Simulation summary

## trigonal Ga2BSb3 (No. 156)
DFT-PBEsol results
theoretical VBM–CBM gap: 0.0 eV

## tetragonal SnSi2 (tin silicide) (No. 119), -0.8% biaxial strain in the (110) plane
DFT-PBEsol results
volume per atom: 24 Å³/atom

## rutile WO2 (P42/mnm)
DFT (LDA) results
DOS within ~0.2 eV of EF: 0.236 states/eV per atom
Hill shear modulus: 159.5 GPa
modulus of elasticity (Hill average): 413.2 GPa
second-order elastic constant C11: 481.1 GPa
second-order elastic constant C12: 381.4 GPa
second-order elastic constant C13: 187.0 GPa

## orthorhombic TiNbGe2 (titanium niobium germanide) (No. 65)
DFT-PBE results
DOS within ~0.2 eV of EF: 0.564 states/eV per atom
average electron speed at the Fermi level: 4.039 10⁵ m/s

## TiV3O8 (Cm), -2.4% biaxial strain in the (001) plane
DFT (r2SCAN) results
magnetic moment: 0.2 Bohr magnetons per atom

## rhombohedral VTiCN (No. 160), +1% uniaxial strain along [1-100]
DFT-PBEsol results
volume per atom: 9 Å³/atom

## Ba2HfPbO6 (P4/mmm)
DFT-PBEsol results
theoretical VBM–CBM gap: 0.5 eV

## tetragonal ZrSiS (zirconium silicon sulfide) (No. 129), at 6 GPa
DFT-PBEsol results
cell length a: 3.478 Å
c lattice constant: 7.899 Å
D_calc: 5.259 g/cm^3
average nearest-neighbor distance: 2.557 Å
expt.: ZrSiS (tetragonal layered, P4/nmm) at ambient pressure: a = 3.544, c = 8.055 Å (powder XRD); ZrSiS (tetragonal, P4/nmm) at ambient pressure: density 4.96 g/cm³ (calculated from X-ray cell)

## cubic Li-Au compound Li3Au (No. 225)
DFT-PBEsol results
second-order elastic constant C44: 28.23 GPa
Hill-averaged Poisson ratio: 0.370

## tetragonal CdSnP2 (cadmium tin phosphide) (No. 115), at 2 GPa
HSEsol results
theoretical smallest direct gap: 0.642 eV
expt.: CdSnP2 (chalcopyrite, I-42d) at ambient pressure: band gap 1.17 eV

## cubic ZrSiO4 (zirconium silicate) (No. 216)
DFT-PBE results
volume per atom: 24 Å³/atom
expt.: ZrSiO4 (I41/amd): volume 10.88 Å³/atom (diffraction)

## monoclinic Ag-Zn-Sn compound Ag3Zn3Sn2 (No. 6)
DFT (r2SCAN) results
volume per atom: 19 Å³/atom

## tetragonal CrCoAs (chromium cobalt arsenide) (No. 129), +3% biaxial strain in the (001) plane
PET-OMat-S (machine-learned potential) results
volume per atom: 14 Å³/atom

## wurtzite CdSe (P63mc), +3% uniaxial strain along [11-20], other dimensions held
MACE-MPA-0+D3(BJ) (machine-learned potential) results
lowest ω_opt(Γ) (< 0 if imaginary): 32.47 cm⁻¹

## hexagonal Na5AgTe3 (sodium silver telluride) (No. 189)
DFT-PBEsol results
E_f: -0.6 eV/atom

## hexagonal Ni2SeS (No. 187), +3% uniaxial strain along [1-100]
r2SCAN+rVV10 results
DOS within ~0.2 eV of EF: 0.616 states/eV per atom
average electron speed at the Fermi level: 3.633 10⁵ m/s

## cubic ZnSe2 (zinc diselenide) (No. 205), on the lattice of CdSe2
HSEsol results
theoretical smallest direct gap: 1.437 eV

## hexagonal Y3Ni13B2 (yttrium nickel boride) (No. 191), +1.5% biaxial strain in the (0001) plane
LDA (VWN) results
magnetic moment: 0.0 Bohr magnetons per atom
expt.: unstrained Y3Ni13B2 (phase not stated): saturation moment per atom 0.0139 μB (5 K, in 5 T, weak ferromagnetism)

## orthorhombic TiWO5 (titanium tungsten oxide) (No. 31), +1.2% biaxial strain in the (001) plane
DFT (r2SCAN) results
theoretical smallest direct gap: 2.089 eV

## hexagonal MnNiP (manganese nickel phosphide) (No. 189), +3% biaxial strain in the (0001) plane
DFT (LDA) results
DOS within ~0.2 eV of EF: 0.705 states/eV per atom
DOS spin polarization near EF: -64.59 %
largest atomic spin magnetic moment: 2.094 μ_B
ΔE vs. the undeformed cell: 17.48 meV per atom
mean in-plane normal stress in the tension-positive convention: 8.461 GPa

## cubic SrTiO3 (STO) (No. 221), on the lattice of SrMnO3
WC results
theoretical VBM–CBM gap: 2.0 eV
expt.: unstrained SrTiO3 (perovskite, Pm-3m): band gap 3.3 eV

## cubic TiO2 (titanium dioxide) (No. 227)
DFT (LDA) results
bulk modulus B0: 101 GPa
expt.: TiO2 (phase not stated): bulk modulus 203 GPa (adiabatic, with K' = 4.9, shock compression)

## trigonal Au-Ag-In compound Au2Ag2In (No. 156)
PET-OMat-S (machine-learned potential) results
volume per atom: 19 Å³/atom

## tetragonal HfSnS4 (hafnium tin sulfide) (No. 115), at 6 GPa
PBE+SOC results
DOS within ~0.2 eV of EF: 0.089 states/eV per atom

## tetragonal WO3 (tungsten(VI) oxide) (No. 129)
DFT-PBE results
second-order elastic constant C33: 164.8 GPa
second-order elastic constant C44: 56.74 GPa
Hill-averaged Poisson ratio: 0.256
aggregate compressional wave velocity VP: 6.421 km/s
speed of sound (shear waves, polycrystal): 3.679 km/s
Debye temperature derived from elastic moduli: 500.9 K
expt.: WO3 (phase not stated): Debye temperature 380 K (1 to 55 K, calorimetric, heat capacity)

## monoclinic Ni-Cu-Al compound Ni2Cu3Al (No. 6), -1.2% biaxial strain in the (001) plane
DFT-PBE results
magnetic moment: 0.1 Bohr magnetons per atom

## monoclinic FeMnB8 (iron manganese boride) (No. 10)
DFT (LDA) results
DOS within ~0.2 eV of EF: 0.213 states/eV per atom
DOS spin polarization near EF: -5.95 %
largest atomic spin magnetic moment: 0.479 μ_B

## cubic KI (potassium iodide) (No. 221)
DFT-PBE results
volume per atom: 41 Å³/atom
expt.: KI (Fm-3m): volume 43.78 Å³/atom (diffraction)

## monoclinic Ta-W compound TaW6 (No. 12), -2.4% biaxial strain in the (001) plane
DFT (r2SCAN) results
remark: doubtful: the k-mesh, or the interpolation on it, may be too coarse
DOS within ~0.2 eV of EF: 0.373 states/eV per atom

## monoclinic HfSn2GeO8 (No. 8)
rSCAN results
remark: doubtful: it includes the strain energy of another functional's geometry
E_f: -2.3 eV/atom

## CoPtSi2 (Pmc21)
DFT-PBEsol results
DOS within ~0.2 eV of EF: 0.230 states/eV per atom

## tetragonal Pb2TiNbO6 (lead titanium niobium oxide) (No. 123), +4.5% shear strain between [100] and [001]
LAK results
DOS within ~0.2 eV of EF: 0.240 states/eV per atom